First-principles data

Q: What does PBE+D3(BJ) give for rock-salt ZnTe (space group Fm-3m)?
A: The V/N is 22.8 A^3/atom.
As measured, ZnTe (F-43m) has a volume of 28.22 Å³/atom (diffraction).

Q: What does PBE give for TiO₂ (titanium(IV) oxide) (space group Fd3̄m, #227) (remark: without LO-TO splitting)?
A: The highest phonon wavenumber at q = 0 (without LO–TO splitting) is 970 cm⁻¹.
In the lab, TiO2 (rutile, P42/mnm) shows a highest zone-centre phonon of 826 cm⁻¹ (B2g, highest Raman-active mode).

Q: What does PBE+D3(BJ) give for chalcopyrite silver aluminum diselenide (ε_biax = -1.5% in the (110) plane)?
A: The strain energy Es is 2.810 meV/atom and the average in-plane stress (σxx + σyy)/2 (tensile > 0) is -1.219 GPa.

Task: estimate the r²SCAN+rVV10 result for LaTaO₄ (lanthanum orthotantalate) (space group P2/c, #13) (-0.5% axial strain in the [001] direction).
Answer: reciprocal of the direction-averaged inverse hole effective mass 1.864 m_e, strain energy Es 0.206 meV/atom and uniaxial stress (tension positive) -0.947 GPa

Q: What does SevenNet-0 (machine-learned potential) give for InAlO3 (space group R3c) (+1% biaxial strain in the (10-10) plane)?
A: The strain energy Es is 1.743 meV/atom and the average in-plane stress (σxx + σyy)/2 (tensile > 0) is 2.623 GPa.

Task: estimate the PBE result for ZrMo2N3 (space group C2/m) (on the lattice of ZrNb2N3).
Answer: calculated bandgap 0.00 eV

Q: What does PBEsol give for Cd2SSe (space group Pmn21) (remark: doubtful)?
A: The low-frequency dielectric constant is 10.6.

Task: estimate the r2SCAN result for PbFe4O7 (space group C2/c).
Answer: magnetization M 0.00 μ_B/atom

Task: estimate the MACE-MPA-0 (machine-learned potential) result for BaAuInAs₂ (space group P3m1, #156) (+3% axial strain in the [0001] direction).
Answer: lowest zone-center optical phonon frequency (negative if imaginary) 42.72 cm⁻¹

Q: What does PET-MAD-S 1.6 (machine-learned potential) give for AgSbS₂ (silver antimony disulfide) (space group R3̄, #148)?
A: The heat of formation is -0.26 eV/atom.
In experiments on AgSbS2 (phase not stated), the formation enthalpy is -103 kJ/mol (298 K, EMF).

Q: What does WC+SOC give for YMoSi (space group P4/nmm) (on the lattice of YMnSi)?
A: The density of states N(E) averaged over approximately EF ± 0.2 eV is 0.891 states/eV per atom.

Task: estimate the r2SCAN result for Cu₄Al₃ (space group C2/m, #12) (ε_biax = -1% in the (001) plane).
Answer: calculated bandgap 0.00 eV
Experiment gives unstrained Cu4Al3 (monoclinic) a band gap of 0 eV (metallic, no gap).

Task: estimate the PET-OMAD-S (machine-learned potential) result for TaTi₃Si₄ (space group Pmmm, #47) (remark: without LO-TO splitting).
Answer: highest phonon wavenumber at q = 0 (without LO–TO splitting) 394 cm⁻¹

Q: What does r²SCAN+rVV10 give for TiS₂ (titanium disulphide) (space group P3̄m1, #164) (ε_biax = +3% in the (0001) plane)?
A: The calculated bandgap is 0.24 eV.
As measured, unstrained TiS2 (1T, P-3m1) has a band gap of 0.17 eV.

Task: estimate the PBE result for NaF (sodium fluoride) (space group Fm3̄m, #225) (in the AgF lattice).
Answer: calculated bandgap 5.23 eV
In the lab, unstrained NaF (NaCl structure, Fm-3m) shows a band gap of 11.6 eV.

Q: What does rev-vdW-DF2 give for ordered Hf₀.₇₅Zr₀.₂₅S₁.₂₅Se₀.₇₅ (space group Cm, #8) (remark: doubtful: it includes the strain energy of another functional's geometry)?
A: The heat of formation is -1.64 eV/atom.

Q: What does LDA give for ordered ZnSe₀.₅Te₀.₅ (space group P3m1, #156)?
A: The elastic stiffness coefficient c13 is 35.96 GPa, the elastic stiffness coefficient c33 is 124.1 GPa, the elastic stiffness coefficient c44 is 22.81 GPa, the ν (Hill average) is 0.306, the isotropic aggregate VP is 4.143 km s⁻¹ and the polycrystalline transverse sound velocity is 2.190 km s⁻¹.

Task: estimate the GW (G0W0 from LDA) result for Ga₂AlP₃ (space group P3m1, #156) (ε_biax = -1% in the (0001) plane).
Answer: calculated direct band gap 2.827 eV

Task: estimate the PBEsol result for alpha-manganese sulphate (alternating spin-up and spin-down (001) planes).
Answer: calculated direct band gap 2.246 eV

Q: What does PBEsol give for BiMn₂SbO₆ (space group R3, #146) (without spin polarization) (remark: doubtful)?
A: The E − EFM (FM-initialized reference) is 1001 meV per Mn atom.

Task: estimate the PBEsol result for Mg₅HgS₆ (space group P3m1, #156).
Answer: electron band mass 0.23 m_e

Task: estimate the PBE result for MnFeNi₆ (space group P4/mmm, #123) (ε_biax = -0.8% in the (001) plane).
Answer: magnetization M 1.23 μ_B/atom

Task: estimate the PBE result for rock-salt strontium monotelluride (remark: without LO-TO splitting).
Answer: highest phonon wavenumber at q = 0 (without LO–TO splitting) 111 cm⁻¹

Task: estimate the MS2 result for SnGe3O8 (space group Immm).
Answer: reciprocal of the direction-averaged inverse hole effective mass 1.351 m_e